Within DFT (PBE), IrSeTe [R3, rhombohedral] is found to have an a of 8.932 angstrom and a length of lattice vector c of 10.97 angstrom. Measurements on NaPF6 (Fm-3m) find a = 7.61 Å (cubic) and a density of 2.505 g/cm³ (cubic). NaPF6 [Fm-3m, cubic] was studied in DFT (PBEsol), where its a equals 7.819 angstrom, its density ρ equals 2.333 g cm⁻³, its mean distance to the closest neighbouring atom equals 1.708 angstrom and its shortest interatomic distance d_min equals 1.625 angstrom. Within DFT (PBE), CoCuYP2 [I-4m2, tetragonal] is found to have an a of 3.865 angstrom, a length of lattice vector c of 9.686 angstrom, a density ρ of 6.273 g cm⁻³, a mean distance to the closest neighbouring atom of 2.434 angstrom and a shortest interatomic distance d_min of 2.299 angstrom. Within DFT-LDA, Cd on the Ga site in GaInAsSb [R3m, rhombohedral] (sublattice concentration 1/7) is found to have an a of 4.243 angstrom, a length of lattice vector c of 21.36 angstrom, a mean distance between the dopant and its 4 nearest neighbours of 2.673 angstrom and a relative change in volume per atom of 0.205 %. P on the C site (4-fold site) in Al3InC3 [P-6m2, hexagonal] (sublattice concentration 1/12) was studied in DFT (PBEsol), where its a equals 3.437 angstrom, its length of lattice vector c equals 9.567 angstrom, its mean distance between the dopant and its 4 nearest neighbours equals 2.329 angstrom and its relative change in volume per atom equals 3.412 %. Within r2SCAN meta-GGA, In on the Si site in Ta6GeSi [Pm-3, cubic] (sublattice concentration 1/4) is found to have an a of 5.156 angstrom, a mean distance between the dopant and its 12 nearest neighbours of 2.979 angstrom and a relative change in volume per atom of 1.679 %. Sb on the Si site in Si2CO6 [C2, monoclinic] (25% Sb doping) was studied in DFT (PBEsol), where its a equals 7.589 angstrom, its lattice constant b equals 5.000 angstrom, its length of lattice vector c equals 5.312 angstrom, its mean distance between the dopant and its 4 nearest neighbours equals 1.995 angstrom and its relative change in volume per atom equals 8.080 %. Within PBE+D3(BJ), In on the Hf site in 1T-HfS2 [P-3m1, trigonal] (sublattice concentration 1/9) is found to have an a of 3.626 angstrom, a length of lattice vector c of 5.679 angstrom, a mean distance between the dopant and its 6 nearest neighbours of 2.629 angstrom and a relative change in volume per atom of -0.498 %. WMoO6 [Pmm2] was studied in DFT (PBEsol), where its a equals 3.770 angstrom, its lattice constant b equals 7.498 angstrom, its length of lattice vector c equals 3.945 angstrom, its density ρ equals 5.596 g cm⁻³, its mean distance to the closest neighbouring atom equals 1.820 angstrom and its average distance from Mo to its 5 nearest neighbors equals 1.860 angstrom. Ge on the Sb site (site 1 of 3) in Ga2In4P3Sb3 [Pmm2, orthorhombic] (sublattice concentration 1/6) was studied in DFT (PBEsol), where its a equals 4.177 angstrom, its lattice constant b equals 4.254 angstrom, its length of lattice vector c equals 18.43 angstrom, its mean distance between the dopant and its 4 nearest neighbours equals 2.611 angstrom and its relative change in volume per atom equals -1.923 %. Within DFT (PBE), Ni on the Co site (site 2 of 2) in Co6WTa [P-6m2, hexagonal] (16.7% Ni doping) is found to have an a of 5.128 angstrom, a length of lattice vector c of 4.137 angstrom, a mean distance between the dopant and its 12 nearest neighbours of 2.553 angstrom and a relative change in volume per atom of 0.515 %. Within DFT (PBEsol), MoSiC2 [P-4m2, tetragonal] is found to have an a of 3.119 angstrom and a length of lattice vector c of 4.778 angstrom. Si on the Al site in AlGaCO [P3m1, trigonal] (sublattice concentration 1/9) was studied in DFT (PBEsol), where its a equals 3.284 angstrom, its length of lattice vector c equals 5.114 angstrom, its mean distance between the dopant and its 4 nearest neighbours equals 2.336 angstrom and its relative change in volume per atom equals 1.784 %. Within DFT (PBEsol), NiW2 [I4/mmm, tetragonal] is found to have an a of 3.193 angstrom, a length of lattice vector c of 8.313 angstrom, a density ρ of 16.70 g cm⁻³, a mean distance to the closest neighbouring atom of 2.640 angstrom and a shortest interatomic distance d_min of 2.640 angstrom. Within r2SCAN+D3(BJ), Pt2SSe3 [Cm, monoclinic] is found to have an a of 12.23 angstrom, a lattice constant b of 3.683 angstrom, a length of lattice vector c of 6.377 angstrom, a density ρ of 8.927 g cm⁻³, a mean distance to the closest neighbouring atom of 2.456 angstrom and a lattice angle β of the conventional cell of 121.4 degrees. Within DFT (PBE), W2AlN [P63/mmc] is found to have an a of 2.836 angstrom, a length of lattice vector c of 14.89 angstrom, a density ρ of 13.09 g cm⁻³, a mean distance to the closest neighbouring atom of 2.341 angstrom and a shortest interatomic distance d_min of 2.189 angstrom. Within PBE+D3(BJ), Sb substituting for Te in BiTeCl [P63mc] (under +4.5% of biaxial strain in the (0001) plane (on the ordered crystal's own axes), 12.5% Sb) is found to have an a of 4.435 angstrom and a mean distance between the dopant and its 3 nearest neighbours of 3.034 angstrom. MgZnO2 [P2] was studied in DFT (PBEsol), where its a equals 5.193 angstrom, its lattice constant b equals 6.000 angstrom, its length of lattice vector c equals 5.202 angstrom and its lattice angle β of the conventional cell equals 109.5 degrees. Experimentally, AuSn (P63/mmc) has a = 4.322, c = 5.523 Å (hP4) and a density of 11.74 g/cm³ (δ, NiAs type). δ-AuSn [P63/mmc] was studied in DFT (PBEsol), where its a equals 4.336 angstrom, its length of lattice vector c equals 5.539 angstrom, its density ρ equals 11.63 g cm⁻³, its mean distance to the closest neighbouring atom equals 2.815 angstrom and its shortest interatomic distance d_min equals 2.769 angstrom. Within DFT (PBEsol), N on the C site in Nb2C [P-3m1, trigonal] (-1% equibiaxial strain parallel to (0001), N doping level 25%) is found to have an a of 3.079 angstrom, a length of lattice vector c of 4.946 angstrom, a mean distance between the dopant and its 6 nearest neighbours of 2.163 angstrom and a relative change in volume per atom of -0.626 %. Within DFT (PBEsol), C on the N site (site 1 of 6) in YGa3In2N6 [P3m1, trigonal] (5.56% C doping) is found to have an a of 3.391 angstrom, a length of lattice vector c of 16.68 angstrom, a mean distance between the dopant and its 4 nearest neighbours of 2.082 angstrom and a relative change in volume per atom of 0.467 %. As measured, Cs2TeCl6 (Fm-3m) has a = 10.45 Å (J1_1 (K2PtCl6 type)) and a density of 3.51 g/cm³ (cubic). Within r2SCAN meta-GGA, vacancy-ordered double perovskite Cs2TeCl6 [Fm-3m, cubic] is found to have an a of 10.57 angstrom, a density ρ of 3.406 g cm⁻³, a mean distance to the closest neighbouring atom of 2.820 angstrom and a shortest interatomic distance d_min of 2.558 angstrom. Within DFT (PBEsol), a freestanding sheet of SnGeSe4 is found to have an a of 3.693 angstrom, a lattice constant b of 6.402 angstrom, a mean distance to the closest neighbouring atom of 2.592 angstrom, a thickness between the outermost atoms of 3.124 angstrom and an average distance from Se to its 3 nearest neighbors of 2.634 angstrom. Within DFT (PBEsol), W on the Hf site in Ti3HfN4 [R-3m, rhombohedral] (sublattice concentration 1/4) is found to have an a of 3.020 angstrom, a length of lattice vector c of 29.60 angstrom, a mean distance between the dopant and its 6 nearest neighbours of 2.195 angstrom and a relative change in volume per atom of -1.005 %. Experimentally, LuRbO2 (R-3m) has a = 3.4, c = 19.1 Å (α-NaFeO2 type). LuRbO2 [R-3m, rhombohedral] was studied in r2SCAN meta-GGA, where its a equals 3.411 angstrom and its length of lattice vector c equals 19.48 angstrom. Within DFT (PBEsol), HgCdSe2 [P3m1, trigonal] is found to have an a of 4.324 angstrom, a length of lattice vector c of 7.055 angstrom, a density ρ of 6.847 g cm⁻³, a mean distance to the closest neighbouring atom of 2.642 angstrom and a shortest interatomic distance d_min of 2.635 angstrom. A freestanding sheet of TaAsBr was studied in DFT (PBE), where its a equals 3.494 angstrom and its thickness between the outermost atoms equals 3.447 angstrom. Br substituting for Se in LiSnTeSe [R3m] (14.3% Br) was studied in DFT (PBE), where its a equals 4.154 angstrom, its length of lattice vector c equals 20.66 angstrom, its mean distance between the dopant and its 6 nearest neighbours equals 2.989 angstrom and its relative change in volume per atom equals 2.180 %. Within DFT (PBE), Nb on the Hf site in Co7Hf4Ge6 [Im-3m, cubic] (12.5% Nb doping) is found to have an a of 7.838 angstrom, a mean distance between the dopant and its 12 nearest neighbours of 2.774 angstrom and a relative change in volume per atom of -0.552 %. As measured, Sr2Pd2In (C2/c) has a = 10.487, b = 6.035, c = 8.306 Å (Crystal structure determination, on the paper's own axes). Within r2SCAN meta-GGA, Sr2Pd2In [C2/c] is found to have an a of 10.47 angstrom, a lattice constant b of 6.055 angstrom, a length of lattice vector c of 8.366 angstrom, a density ρ of 6.478 g cm⁻³, a mean distance to the closest neighbouring atom of 2.944 angstrom and a lattice angle β of the conventional cell of 103.7 degrees. Within DFT (PBE), a film with its surfaces parallel to the (100) planes of AlCuCo (slab thickness of about 7 Å) (remark: doubtful) is found to have an a of 2.868 angstrom, a lattice constant b of 8.742 angstrom, a mean distance to the closest neighbouring atom of 2.444 angstrom and a thickness between the outermost atoms of 5.925 angstrom. Within r2SCAN meta-GGA, Zn substituting for Ga (site 1 of 2) in Ga2BiSe4 [P4/nnc] (1 in 8) is found to have an a of 7.810 angstrom, a length of lattice vector c of 12.69 angstrom, a mean distance between the dopant and its 4 nearest neighbours of 2.473 angstrom and a relative change in volume per atom of -1.241 %.